Computed values

monoclinic Ga$_6$P$_3$Sb$_2$As (C2) by revPBE -> m$_h$* (harmonic average over directions) 0.084 m_0
trigonal TiNbCN(11-20) surface (P3m1), 4.4 Å film by vdW-DF-cx -> density of states N(E) averaged over approximately E$_F$ ± 0.2 eV 0.765 states/eV per atom
alpha-lithium nitride, neutral Li vacancy defect (VLi) (2-fold site), 32-atom cell by PBEsol -> average nearest-neighbor outward relaxation at the defect site 0.054 Å, greatest distance moved by any host atom 0.054 Å
In2Al3Sb5 (P1), neutral Al vacancy (site 3 of 3), 30-atom cell, from the pure elements by PBE (remark: doubtful) -> formation energy E$_f$ 2.2 eV
rhombohedral ScAlN$_2$(11-20) surface (R3m), 9.7 Å film by LDA -> surface energy γ 1.7 J/m²
rhombohedral indium(III) telluride (R-3m), 2D sheet, 1 layer by PBE+D3(BJ) -> E$_{form}$ -0.1 eV/atom
rock-salt barium telluride by PBE -> atomic volume 44 A^3/atom [lab value: volume = 42.62 Å³/atom (diffraction)]
In4Se3S (Pm-3m) by LDA -> density of states N(E) averaged over approximately E$_F$ ± 0.4 eV 0.466 states/eV per atom, largest normal-mode wavenumber at the simulation cell's Brillouin-zone center 162.7 cm^-1
tetragonal Co$_2$ZrSi$_2$ (I4/mmm), substitutional Sb on the Si site (SbSi), 1 in 10 by PBEsol -> density of states N(E) averaged over approximately E$_F$ ± 0.4 eV 0.615 states/eV per atom
rhombohedral magnesium indium selenide (R-3m) by rev-vdW-DF2 -> atomic volume 28 A^3/atom
LiCo2 (P63/mmc) by MACE-MPA-0 (machine-learned potential) -> G$_H$ 46.92 GPa, VRH Young's modulus 121.2 GPa, C$_{11}$ 175.5 GPa, C$_{12}$ 68.32 GPa, C$_{13}$ 59.02 GPa, C$_{33}$ 150.4 GPa
orthorhombic TiNiSi$_2$(100) surface (Pmn2$_1$), 3.8 Å film by RPBE (remark: doubtful: it includes the strain energy of another functional's geometry) -> surface energy γ 1.2 J/m²
L12 Fe3Ga (Pm-3m), (111) surface, 8.3 Å film by WC -> density of states N(E) averaged over approximately E$_F$ ± 0.2 eV 0.995 states/eV per atom, spin polarization near E$_F$ -28.01 %, largest local spin magnetic moment μ$_{spin}$ 2.426 μB
tetragonal Li$_3$AgCl$_3$Br(100) surface (I4mm), 7.8 Å film by PBEsol (remark: doubtful: it includes the strain energy of another functional's geometry) -> surface energy γ 0.2 J/m²
rhombohedral CdZnTe$_2$(11-20) surface (R3m), 4.4 Å film by PBEsol -> surface energy γ 0.2 J/m²
rhombohedral Sc$_4$InN$_5$ (R-3m), substitutional Ca on the Sc site (CaSc) (site 2 of 2), 25% Ca by PBE -> theoretical largest E$_g$ near the Fermi energy 0.886 eV, theoretical highest occupied to lowest unoccupied eigenvalue gap 0.000 eV
Ga$_6$Te$_3$SeS$_2$, 2D sheet by PBEsol -> E$_{form}$ -0.4 eV/atom
tetragonal Hf$_3$ZrO$_8$ (P-4m2), substitutional Ta on the Zr site (TaZr), 1 in 4 by revPBE (remark: doubtful: it includes the strain energy of another functional's geometry) -> ΔE$_{sub}$ 3.3 eV
monoclinic WMoS$_2$Se$_2$ (Cm), 2D sheet, 2 layers by r2SCAN+D3(BJ) -> electron affinity (EA) 4.1 eV
sudburyite (PdSb) (P63/mmc) by LDA -> cell parameter a 4.060 Å, c-axis lattice parameter 5.537 Å, volumetric mass density 9.589 g/cm3, mean NN distance 2.722 Å, closest atom–atom distance 2.722 Å [lab value: a = 4.078, c = 5.593 Å (NiAs type), density = 9.41 g/cm³ (sudburyite, X-ray density)]
4H-tin disulfide, substitutional P on the S site (PS) (site 2 of 2), 1 in 16 by PBE+D3(BJ) -> cell parameter a 3.698 Å, c-axis lattice parameter 11.17 Å, average distance from the impurity site to the 3 nearest atoms 2.589 Å, volumetric strain based on volume per atom -2.411 %
monoclinic W$_2$MoS$_5$Te (Cm), 2D sheet, 2 layers by GLLB-SC -> electron band mass 0.45 m_0
Nb3WC4 (Pm-3m) by PET-MAD-S 1.6 (machine-learned potential) -> G$_H$ 138.5 GPa, VRH Young's modulus 356.2 GPa, NbC–WC mixing energy (Fm-3m endmembers as reference) -7.213 meV atom⁻¹
orthorhombic Zr$_2$TiSnN$_4$Cl$_4$ (Fmm2), 2D sheet, 1 layer by PET-OMat-S (machine-learned potential) (remark: doubtful: it includes the strain energy of another functional's geometry) -> E$_{form}$ -1.4 eV/atom